DFT results

We ran DFT (PBEsol) on Co2Pd3Pt2Si (Pm) and found that its net spin moment is 0.5 μB/atom.

We ran DFT-LDA on CoPd (R-3m) and found that its net spin moment is 1.1 μB/atom. When CoPd (phase not stated) is measured, the saturation moment per atom is 1.16 μB.

When LuO7Si2Ti (C2/c) is calculated with HSE06 hybrid DFT, the net spin moment is 0.1 μB/atom.

We ran DFT (PBE) on Fe3Ni4 (C2/m) and found that its net spin moment is 1.5 μB/atom.

We ran DFT (PBEsol) on BaMn3O9Sr2 (P-3m1) (remark: not the ground state) and found that its net spin moment is 0.6 μB/atom.

We ran DFT (PBE) on IrRu (Pm-3m) (remark: doubtful) and found that its net spin moment is 0.9 μB/atom.

We ran DFT (PBEsol) on HfVS4 (Pc) and found that its net spin moment is 0.2 μB/atom.

When CsCl-type CoSi is calculated with r2SCAN meta-GGA, the net spin moment is 0.5 μB/atom.

When λ-MnO2 (spins ferromagnetic) is calculated with mBJ, the net spin moment is 1.0 μB/atom.

We ran r2SCAN meta-GGA on Ca4Mn2Fe7O17 (P1) and found that its net spin moment is 0.5 μB/atom.

We ran r2SCAN meta-GGA on BiLiO4V (Imma) and found that its net spin moment is 0.0 μB/atom.

We ran r2SCAN meta-GGA on V3Mn3Tl4O12 (F222) and found that its net spin moment is 0.3 μB/atom.

We ran DFT (PBE) on Al11Cu3Ni4 (Amm2) and found that its net spin moment is 0.0 μB/atom.

We ran AM05 on BrFe2P (R-3m) and found that its net spin moment is 0.5 μB/atom.

We ran DFT (PBEsol) on Fe2Y (P63/mmc) (remark: doubtful) and found that its net spin moment is 0.9 μB/atom. Experimentally, Fe2Y (Fd-3m) has a saturation moment per atom of 0.9333 μB.

We ran DFT (PBE) on AgCoRu2 (Pmmm) (remark: doubtful) and found that its net spin moment is 0.2 μB/atom.

When ScVBr6 (P-31m) is calculated with optB88-vdW, the net spin moment is 0.2 μB/atom.

We ran SCAN on Fe (I4/mmm) (+2% biaxial strain in the (001) plane) and found that its net spin moment is 0.0 μB/atom. Measurements on Fe (bct, I4/mmm) find a saturation moment per atom of 2.2 μB (40 K, 0.8 nm film on MgO(001), Au capped, polarised neutron reflection).

When MnSiY (P4/nmm) is calculated with DFT-LDA, the net spin moment is 0.6 μB/atom.

When As2CeIn2 (P-3m1) is calculated with PW91, the net spin moment is 0.0 μB/atom.

When ordered MnHf0.5Ti0.5O3 (R3) (-0.5% biaxial strain in the (0001) plane) is calculated with DFT-LDA, the net spin moment is 0.0 μB/atom.

When Fe2CoPd (P4mm) (on the lattice of Fe2CoNi) is calculated with DFT (PBE), the net spin moment is 1.9 μB/atom.

When Co4Hf5Ni (P4/mmm) (+2% biaxial strain in the (001) plane) is calculated with DFT-LDA, the net spin moment is 0.0 μB/atom.

We ran DFT (PBE) on Mn2PdPt (P4mm) (remark: not the ground state) and found that its net spin moment is 1.6 μB/atom.